{"formula": "MgZnO2", "sg": "Pmm2", "xc": "DFT-PBEsol", "remark": "without LO-TO splitting", "highest zone-center phonon frequency [cm-1]": 595}
{"formula": "Al2NP", "sg": "P-4m2", "case": "+2.4% biaxial strain in the (110) plane", "xc": "DFT-r2SCAN", "remark": "without LO-TO splitting", "highest zone-center phonon frequency [cm-1]": 513}
{"formula": "orthorhombic dicalcium stannate", "sg": "Pbam, no. 55", "case": "[001] axis strained uniaxially by -1%", "xc": "DFT-PBE", "remark": "without LO-TO splitting", "highest zone-center phonon frequency [cm-1]": 583}
{"formula": "orthorhombic Ge5 Si3", "sg": "Pmm2, no. 25", "case": "under biaxial strain of -1.5% in the (100) plane", "xc": "DFT-r2SCAN", "remark": "without LO-TO splitting", "highest zone-center phonon frequency [cm-1]": 488}
{"formula": "chalcopyrite silver aluminium diselenide", "case": "under biaxial strain of -3% in the (110) plane", "xc": "PET-MAD-S 1.6 (machine-learned potential)", "remark": "without LO-TO splitting", "highest zone-center phonon frequency [cm-1]": 373}
{"formula": "rhombohedral Hg1 S1 Te1 Zn1", "sg": "R3m, no. 160", "case": "at 8 GPa", "xc": "Stillinger-Weber (force field)", "remark": "without LO-TO splitting", "highest zone-center phonon frequency [cm-1]": 433}
{"formula": "L10 NiFe", "case": "biaxially strained by +2% in the (001) plane, cell otherwise fixed", "xc": "DFT-PBEsol", "remark": "without LO-TO splitting", "highest zone-center phonon frequency [cm-1]": 281}
{"formula": "rhombohedral Ag1 O8 Pt3 Sc1", "sg": "R3m, no. 160", "xc": "MACE-MPA-0+D3(BJ) (machine-learned potential)", "remark": "without LO-TO splitting", "highest zone-center phonon frequency [cm-1]": 586}
{"formula": "Ca1 I8 Pb3", "case": "two-dimensional (2D) nanosheet, both in-plane lattice constants changed by +1.5%", "xc": "PET-MAD-S 1.6 (machine-learned potential)", "remark": "without LO-TO splitting", "highest zone-center phonon frequency [cm-1]": 167}
{"formula": "delta-AuSn", "case": "under +4.5% shear between [0001] and [11-20]", "xc": "DFT-PBEsol", "remark": "without LO-TO splitting", "highest zone-center phonon frequency [cm-1]": 162}
{"formula": "CuS", "sg": "P42/mmc", "xc": "DFT-r2SCAN", "remark": "without LO-TO splitting", "highest zone-center phonon frequency [cm-1]": 343, "experimental value": "CuS (hexagonal covellite, P63/mmc): highest zone-centre phonon 474.6 cm⁻¹ (powder, nanostructure, Raman spectroscopy)"}
{"formula": "tetragonal Br3 Cs2 Rb1", "sg": "I4/mmm, no. 139", "case": "with the lattice vectors of Cs₂RbCl₃", "xc": "DFT-PBE", "remark": "without LO-TO splitting", "highest zone-center phonon frequency [cm-1]": 99}
{"formula": "GaAl2As3", "sg": "P3m1", "case": "+2.4% biaxial strain in the (0001) plane", "xc": "GFN1-xTB (tight binding)", "remark": "without LO-TO splitting", "highest zone-center phonon frequency [cm-1]": 341}
{"formula": "NaI", "sg": "Fm-3m", "case": "-4.5% uniaxial strain along [111], other dimensions held", "xc": "MACE-MPA-0 (machine-learned potential)", "remark": "without LO-TO splitting", "highest zone-center phonon frequency [cm-1]": 112, "experimental value": "NaI (Fm-3m): highest zone-centre phonon 115 cm⁻¹ (film, far-infrared transmission)"}
{"formula": "orthorhombic Hg4 S1 Te3", "sg": "Pmm2, no. 25", "xc": "SevenNet-l3i5 (machine-learned potential)", "remark": "without LO-TO splitting", "highest zone-center phonon frequency [cm-1]": 199}
{"formula": "orthorhombic Al2 Bi2 Ga2 S9", "sg": "Pbam, no. 55", "xc": "MACE-MPA-0 (machine-learned potential)", "remark": "without LO-TO splitting", "highest zone-center phonon frequency [cm-1]": 391}